{"compound": "ErIrSi3", "space_group": "I4mm", "method": "r²SCAN", "magnetic moment per atom [Bohr magnetons per atom]": 0.52}
{"compound": "Y6Co4NiPd", "space_group": "I4/mmm", "system": "+2.4% uniaxial strain along [100]", "method": "HISS", "magnetic moment per atom [Bohr magnetons per atom]": 0.22}
{"compound": "Ba2OsBiO6", "space_group": "R-3", "system": "at 6 GPa", "method": "vdW-DF2", "remark": "not the ground state", "magnetic moment per atom [Bohr magnetons per atom]": 0.30}
{"compound": "CmPt2", "space_group": "Fd-3m", "method": "HSE06", "magnetic moment per atom [Bohr magnetons per atom]": 2.37}
{"compound": "ZrVSe4", "space_group": "C2/m", "method": "HISS", "magnetic moment per atom [Bohr magnetons per atom]": 0.21}
{"compound": "Fe3Ga", "space_group": "Immm", "system": "+1% uniaxial strain along [010]", "method": "TM", "magnetic moment per atom [Bohr magnetons per atom]": 1.78}
{"compound": "MgTiAu2Si2", "space_group": "P-6m2", "method": "r²SCAN", "magnetic moment per atom [Bohr magnetons per atom]": 0.05}
{"compound": "CoAg5", "space_group": "Cmmm", "method": "HSEsol", "remark": "not the ground state", "magnetic moment per atom [Bohr magnetons per atom]": 0.34}
{"compound": "MnFeInGa", "space_group": "Pmmm", "method": "HSE06", "magnetic moment per atom [Bohr magnetons per atom]": 1.66}
{"compound": "Sr2FeAgO6", "space_group": "R-3", "method": "AM05", "magnetic moment per atom [Bohr magnetons per atom]": 0.35}
{"compound": "MnW3V8", "space_group": "P-4m2", "method": "PBEsol", "magnetic moment per atom [Bohr magnetons per atom]": 0.16}
{"compound": "L12 Ni3Co", "space_group": "Pm-3m", "method": "LDA", "magnetic moment per atom [Bohr magnetons per atom]": 0.87, "lab value": "Co0.25Ni0.75 (alloy, fcc, Fm-3m): saturation moment per atom = 0.876 μB (298 K)"}
{"compound": "GdCuMnGe2", "space_group": "I-4m2", "system": "-3.6% biaxial strain in the (100) plane", "method": "MVS", "magnetic moment per atom [Bohr magnetons per atom]": 2.17}
{"compound": "NiCu2Al", "space_group": "F-43m", "system": "on the lattice of PtCu2Al", "method": "r²SCAN", "magnetic moment per atom [Bohr magnetons per atom]": 0.00}
{"compound": "Na2Fe2OSe2", "space_group": "I4/mmm", "method": "PBEsol+SOC", "magnetic moment per atom [Bohr magnetons per atom]": 1.13}
{"compound": "CoPd8", "space_group": "I4/mmm", "method": "LDA", "magnetic moment per atom [Bohr magnetons per atom]": 0.50}
{"compound": "Mo4Se7S", "space_group": "Cm", "system": "on the lattice of Zr4Se7S", "method": "r2SCAN+rVV10", "magnetic moment per atom [Bohr magnetons per atom]": 0.06}
{"compound": "DyCoSi", "space_group": "P4/nmm", "method": "PBEsol", "magnetic moment per atom [Bohr magnetons per atom]": 1.59}
{"compound": "ZrCoNiSi2", "space_group": "I-4m2", "system": "+1% uniaxial strain along [001]", "method": "LDA", "magnetic moment per atom [Bohr magnetons per atom]": 0.13}
{"compound": "LiPr2O3H", "space_group": "Immm", "method": "LDA+U", "magnetic moment per atom [Bohr magnetons per atom]": 0.57}
{"compound": "CeAu2Si2", "space_group": "I4/mmm", "method": "HSE06", "magnetic moment per atom [Bohr magnetons per atom]": 0.21}
{"compound": "Cu2InCoSe4", "space_group": "I-42m", "method": "LDA", "magnetic moment per atom [Bohr magnetons per atom]": 0.31}
{"compound": "YMoO3", "space_group": "Pnma", "system": "+1.2% uniaxial strain along [001]", "method": "r2SCAN+D3(BJ)-ATM", "remark": "not the ground state", "magnetic moment per atom [Bohr magnetons per atom]": 0.60}
{"compound": "Na2MoOF5", "space_group": "I4mm", "method": "BEEF-vdW", "magnetic moment per atom [Bohr magnetons per atom]": 0.11}
{"compound": "CaFe2Al3", "space_group": "P4/mmm", "system": "+3.38% shear strain between [110] and [001]", "method": "LDA", "magnetic moment per atom [Bohr magnetons per atom]": 0.42}
{"compound": "Sr2MnSnO6", "space_group": "I4/m", "system": "+2.4% biaxial strain in the (001) plane", "method": "WC", "magnetic moment per atom [Bohr magnetons per atom]": 0.30}
{"compound": "MoRuIrO6", "space_group": "P3m1", "system": "-1% biaxial strain in the (0001) plane", "method": "r²SCAN", "magnetic moment per atom [Bohr magnetons per atom]": 0.21}
{"compound": "Zr6Cr3Ir2Pt", "space_group": "Cmmm", "method": "TM", "magnetic moment per atom [Bohr magnetons per atom]": 0.24}
{"compound": "L10 NiPt", "space_group": "P4/mmm", "method": "LAK", "magnetic moment per atom [Bohr magnetons per atom]": 0.68, "lab value": "Ni0.5Pt0.5 (alloy, Fm-3m): saturation moment per atom = 0.22 μB (average moment per atom)"}
{"compound": "MnFe2Al3", "space_group": "P4/mmm", "system": "at 8 GPa", "method": "HSE06", "remark": "doubtful: the run may have ended in a false, metastable or unconverged electronic or spin state", "magnetic moment per atom [Bohr magnetons per atom]": 0.59}
{"compound": "YFeB2O6", "space_group": "R-3", "method": "PBEsol+U", "remark": "not the ground state", "magnetic moment per atom [Bohr magnetons per atom]": 0.50}
{"compound": "VInF3", "space_group": "Pm-3m", "system": "-3% biaxial strain in the (111) plane", "method": "PBEsol", "magnetic moment per atom [Bohr magnetons per atom]": 0.00}